We ran EAM (force field) on Fe4Co3Pd [Im-3m] and found that its atomic volume is 11.8 Å³ per atom.
When cubic NiAs₂ [No. 225] is calculated with r2SCAN (remark: without LO-TO splitting), the highest phonon wavenumber at q = 0 (without LO–TO splitting) is 166 cm-1.
When cubic AlAs [No. 205] is calculated with GFN1-xTB (tight binding), the atomic volume is 19.4 Å³ per atom. In the lab, AlAs (F-43m) shows a volume of 22.67 Å³/atom (diffraction).
When rhombohedral ScGaN₂ [No. 166] (at the lattice parameters of InGaN₂) is calculated with PBE (remark: doubtful), the hole eff. mass (directional harmonic avg.) is 0.559 m0.
When HfZr5N6 [Cm] is calculated with PBE (remark: doubtful: it includes the strain energy of another functional's geometry), the formation energy is -1.70 eV atom⁻¹.
We ran WC on cubic Pb₂ZrTiO₆ [No. 225] and found that its theoretical E_gap is 2.32 eV.
When trigonal Mo₄Se₅Te₃ [No. 156] is calculated with HSE06@PBE, the theoretical E_gap is 0.74 eV.
We ran PBEsol on rhombohedral GeSi₃ [No. 160] and found that its unit-cell edge length a is 3.879 Å, its c-axis lattice parameter is 19.00 Å, its ρ is 3.156 g/cm3 and its average nearest-neighbor distance ⟨dNN⟩ is 2.362 Å.
We ran SevenNet-0 (machine-learned potential) on rhombohedral Cu₂Zn₃O₅ [No. 160] and found that its minimum optical phonon frequency ω_min at the Γ point (imaginary modes negative) is 41.83 cm-1.
When InGa3As3P [Amm2] is calculated with PBEsol, the formation energy is -0.26 eV atom⁻¹.
We ran optB88-vdW on Ta4AlTe8 [F-43m] (remark: doubtful: it includes the strain energy of another functional's geometry) and found that its formation energy is -0.32 eV atom⁻¹.
When a sheet of La₂GeBr₂ is calculated with LDA (VWN), the theoretical Eg (direct) is 0.452 eV.
We ran PBEsol on orthorhombic MgZnO₂ [No. 26] (+3% [100] uniaxial strain) and found that its strain energy per atom is 3.870 meV per atom and its uniaxial tensile stress (negative in compression) is 3.440 GPa.
We ran MACE-MPA-0 (machine-learned potential) on CdHgSSe [P3m1] (+1% biaxial strain in the (0001) plane) and found that its minimum optical phonon frequency ω_min at the Γ point (imaginary modes negative) is 30.99 cm-1.
When Mn6Ga2CN [P4/mmm] (-1.5% uniaxial strain along [001]) is calculated with PBE, the magnetic moment is 0.70 Bohr magnetons per atom.
We ran r2SCAN on In2Ga3P5 [R3m] and found that its formation energy is -0.42 eV atom⁻¹.
When C14 Laves phase NbFe₂ is calculated with PBE, the unit-cell edge length a is 4.811 Å, the c-axis lattice parameter is 7.835 Å, the ρ is 8.651 g/cm3 and the average nearest-neighbor distance ⟨dNN⟩ is 2.528 Å. In the lab, it shows a = 4.82, c = 7.87 Å (MgZn2 type (C14)).
We ran PBEsol on tetragonal In₂AlSb₃ [No. 119] ((001)-plane biaxial strain: -0.5%) and found that its strain energy per atom is 0.340 meV per atom and its direction-averaged in-plane stress σip (positive for tension) is -0.332 GPa.
We ran PBEsol on trigonal Y₂AlN₃ [No. 164] (at 8 GPa) and found that its theoretical Eg (direct) is 1.320 eV.
We ran LAK on trigonal Se [No. 152] and found that its atomic volume is 31.4 Å³ per atom. When Se (P3121) is measured, the volume is 26.10 Å³/atom (diffraction).
We ran RPBE on 4H-SiC and found that its atomic volume is 10.7 Å³ per atom. In the lab, SiC (R3m) shows a volume of 10.33 Å³/atom (diffraction).
We ran vdW-DF-C09 on L10 AuAg [P4/mmm] (remark: doubtful) and found that its Fermi-surface average of vF is 12.12 10⁵ m/s.
When rhombohedral GaAl₆Sb₇ [No. 160] is calculated with r2SCAN, the hole eff. mass (directional harmonic avg.) is 0.166 m0.
When Ba2TiSnO6 [P4/mmm] is calculated with PBEsol, the atomic volume is 13.3 Å³ per atom.